Simulation summary

η-diiron carbide, (001) surface plane, 4.2 Å film by PBE (remark: doubtful: it includes the strain energy of another functional's geometry) → surface formation energy 2.68 J m⁻²
CoP2 (P21/c) by PBE → cell volume per atom 13.1 Å³/atom
YSc2N3 (P-3m1) by PET-MAD-S 1.6 (machine-learned potential) → lowest optical phonon frequency at Γ (imaginary shown as negative) 148.3 cm-1
ordered Hf0.5Zr0.5Se2 (No. 119), (100) surface plane, 7.9 Å film by PBE (remark: doubtful: it includes the strain energy of another functional's geometry) → surface formation energy 0.26 J m⁻²
CuAl2 (No. 164), (10-10) surface plane, 4.9 Å film by PET-OMat-S (machine-learned potential) → surface formation energy 0.96 J m⁻²
ScLuYLaO6 (No. 146) by PW91 → theoretical band gap Eg 4.06 eV
cinnabar-type mercury selenide, (10-10) surface plane, 9.8 Å film by PBEsol → surface formation energy 0.35 J m⁻²
Pt2Mo-type Ni2V by MEAM (force field) (remark: doubtful: it relaxed to a cell whose proportions differ from the given one's by over 8%) → cell volume per atom 12.1 Å³/atom; vs measured: volume 11.57 Å³/atom (diffraction)
monoclinic yttrium oxide (No. 12), (100) surface plane, 11.3 Å film by PBE → theoretical minimum vertical band gap 3.772 eV; vs measured: bulk Y2O3 (Ia-3): band gap 5.5 eV
FeGaO3 (No. 155), Cd-on-Ga substitution, 1 in 8 by PBEsol+U (remark: not the ground state) → total spin magnetic moment of the cell 39 μB, maximum local spin moment 4.223 μB
SnPbSTe (No. 160) by AM05 (remark: doubtful: the gap is so narrow that the bands may be crossed or inverted) → theoretical band gap Eg 0.14 eV
Al2Ga2GeO8 (No. 12), N-on-O substitution (next to 1 Ga and 2 Ge), 1 in 16 by HSE06@PBE → theoretical widest gap in the density of states around EF 3.312 eV, theoretical occupied-unoccupied gap 3.312 eV, total spin magnetic moment of the cell 1 μB, maximum local spin moment 0.298 μB
ordered Al0.5In0.5GaO3 (No. 146), Sn-on-Al substitution, 1 in 4 by r2SCAN → cell length a 5.128 Å, cell parameter along the c axis 13.77 Å, average distance from the dopant site to its 6 nearest neighbors 2.077 Å, relative change in volume per atom 3.721 %
ordered AlAs0.5P0.5 (No. 115) by r2SCAN+D3(BJ) (remark: doubtful: it includes the strain energy of another functional's geometry) → mixing enthalpy with respect to F-43m AlAs and F-43m AlP 6.658 meV/atom
NiRu3 (No. 36) by PBE → cell length a 8.488 Å, b-axis lattice constant 5.329 Å, cell parameter along the c axis 4.651 Å, density ρ 11.43 g/cm3, nearest-neighbor distance averaged over all atoms 2.618 Å, minimum distance between any two atoms 2.617 Å
BiSb3Te6 (No. 8) by PBE+D3(BJ) → cell length a 20.12 Å, b-axis lattice constant 4.300 Å, cell parameter along the c axis 7.457 Å, density ρ 6.951 g/cm3, nearest-neighbor distance averaged over all atoms 3.036 Å, lattice parameter β (conventional cell) 97.03 °